Calculated properties

Ir3Rh(100) surface (I4/mmm, no. 139), film thickness 7.6 Å
functional: hybrid DFT (HSE06)
calculated band gap: 0.00 eV

At4MgSn (C2/m, no. 12), 2D sheet, 1 monolayer
functional: HISS+SOC
calculated band gap: 1.92 eV

Fe4Mo (I4/m, no. 87)
functional: PBEsol+DMFT
calculated band gap: 0.00 eV

Rh3W(10-10) surface (P6_3/mmc, no. 194), film thickness 9.4 Å
functional: hybrid DFT (HSE06)
calculated band gap: 0.00 eV

CSi6Sn3(100) surface (Imm2, no. 44), film thickness 7.8 Å
functional: DFT-LDA
calculated band gap: 0.00 eV

ordered In0.8Ga0.2As(100) surface (I-4, no. 82), film thickness 9.5 Å
functional: WC
calculated band gap: 0.81 eV
expt.: In0.8Ga0.2As (alloy, F-43m): band gap 0.51 eV (film, 300 K, direct; epitaxial single crystal on (100) GaAs, n = 1e17-1e18 cm-3, electroreflectance)

Ag2Cu2In3Ni4Sn (Imm2, no. 44)
functional: DFT (PBEsol)
calculated band gap: 0.00 eV

CuSSc2(001) surface (Cmcm, no. 63), film thickness 11.2 Å
functional: HSEsol
calculated band gap: 0.00 eV

HfSb2 (P4/nmm, no. 129)
functional: hybrid DFT (HSE06)
calculated band gap: 0.00 eV

HgInMgY (Imm2, no. 44)
functional: hybrid DFT (HSE06)
calculated band gap: 0.00 eV

CaNiSr3 (Fmm2, no. 42)
functional: hybrid DFT (HSE06)
calculated band gap: 0.00 eV

Hf5C4N (C2/m), (110) surface, 12.3 Å film
functional: hybrid DFT (HSE06)
calculated band gap: 0.00 eV

Ga2S3(010) surface (Cm, no. 8), film thickness 5.5 Å
functional: HSEsol
calculated band gap: 2.23 eV
expt.: bulk Ga2S3 (Cc): band gap 2.8 eV

Mg2NiGa3, (010) film, about 8 Å thick (on the ordered crystal's own axes), with Li for the outermost Mg
functional: DFT-LDA
calculated band gap: 0.00 eV

ClGeI3Rb2 (Immm, no. 71)
functional: GW (G0W0 from r2SCAN)
calculated band gap: 1.85 eV

triclinic CuO4W(100) surface, film thickness 4.6 Å
functional: DFT (r2SCAN)
remark: not the ground state
calculated band gap: 1.21 eV
expt.: bulk CuO4W (triclinic, wolframite-related, P-1): band gap 2.3 eV (300 K, optical absorption)